First-principles data

Calculations on CaPd₂P₄ in No. 139 (lattice parameters set to BaPd₂P₄ values) with PBEsol (remark: without LO-TO splitting) yield a highest zone-center phonon frequency of 506 cm-1.
Calculations on Al4BAs3Sb2 in R3m (at 1 GPa) with r²SCAN (remark: without LO-TO splitting) yield a highest zone-center phonon frequency of 624 cm-1.
Calculations on cubic BaF₂ (initial structure: C2/m) with PBEsol (remark: without LO-TO splitting) yield a highest zone-center phonon frequency of 241 cm-1. Experimentally, BaF2 (Fm-3m) has a highest zone-centre phonon of 240.9 cm⁻¹ (fluorite, single crystal, 300 K, Raman spectroscopy).
With PBEsol, we obtain for LaZr₃ in No. 187 (remark: without LO-TO splitting) a highest zone-center phonon frequency of 164 cm-1.
Calculations on La2InSn3Al4 in Amm2 with HSE06 (remark: without LO-TO splitting) yield a highest zone-center phonon frequency of 267 cm-1.
Calculations on MnFePt in No. 44 (lattice parameters set to MnFeNi values) with SevenNet-0 (machine-learned potential) (remark: without LO-TO splitting) yield a highest zone-center phonon frequency of 366 cm-1.
Calculations on In2GaNAs2 in P3m1 with r²SCAN (remark: without LO-TO splitting) yield a highest zone-center phonon frequency of 569 cm-1.
With HSE06, we obtain for In3Al4As7 in R3m (remark: without LO-TO splitting) a highest zone-center phonon frequency of 383 cm-1.
Calculations on Cs₂Mg₂PBi in No. 99 with PBEsol (remark: without LO-TO splitting) yield a highest zone-center phonon frequency of 280 cm-1.
Calculations on MgWRh₂ in No. 123 ((100) plane strained biaxially by +1.5%) with r²SCAN (remark: without LO-TO splitting) yield a highest zone-center phonon frequency of 272 cm-1.
With PBEsol, we obtain for ordered Sc₀.₂In₀.₈N in No. 119 (remark: without LO-TO splitting) a highest zone-center phonon frequency of 610 cm-1.
With PET-OMat-S (machine-learned potential), we obtain for Ca2Sn in Fm-3m (on the lattice of Ca2Ge) (remark: without LO-TO splitting) a highest zone-center phonon frequency of 199 cm-1.
Calculations on PdNb₂Se₆ in No. 12 (lattice parameters set to PdNb₂S₆ values) with rVV10 (remark: without LO-TO splitting) yield a highest zone-center phonon frequency of 295 cm-1.
Calculations on CoB in No. 194 with r²SCAN (remark: without LO-TO splitting) yield a highest zone-center phonon frequency of 761 cm-1.
Calculations on Nb₂Mn in No. 140 with r²SCAN (remark: without LO-TO splitting) yield a highest zone-center phonon frequency of 288 cm-1.
With MACE-MPA-0 (machine-learned potential), we obtain for Zr₃AuZn₂ in No. 123 (remark: without LO-TO splitting) a highest zone-center phonon frequency of 166 cm-1.